compound; space group; functional; volume [Å³/atom]; lab value
delafossite CuRhO2; -; PET-OMAD-S (machine-learned potential); 11.5; volume = 11.71 Å³/atom (diffraction)
GaAlAsP; No. 26; DFT-LDA; 21.2; -
Au5As; No. 155; DFT (PBEsol); 17.2; -
orthorhombic indium orthovanadate; -; revPBE; 14.5; volume = 13.53 Å³/atom (diffraction)
ordered PdSi0.25Ge0.75; No. 6; WC; 15.8; -
PtNiSi2; No. 26; DFT (PBEsol); 13.3; -
Cr3GeN; No. 113; PET-MAD-S 1.6 (machine-learned potential); 10.9; volume = 11.59 Å³/atom (diffraction)
CoIr3C; P4/mmm; DFT (PBE); 12.7; -
Ba2SrPbO; No. 123; PBE+D3(BJ); 31.9; -
Re3Se4Cl; P-1; PET-MAD-S 1.6+D3(BJ) (machine-learned potential); 22.1; -
InGa2Al3N6; No. 8; PET-OMat-S (machine-learned potential); 11.8; -
AlGa3P2As2; No. 6; vdW-DF; 23.6; -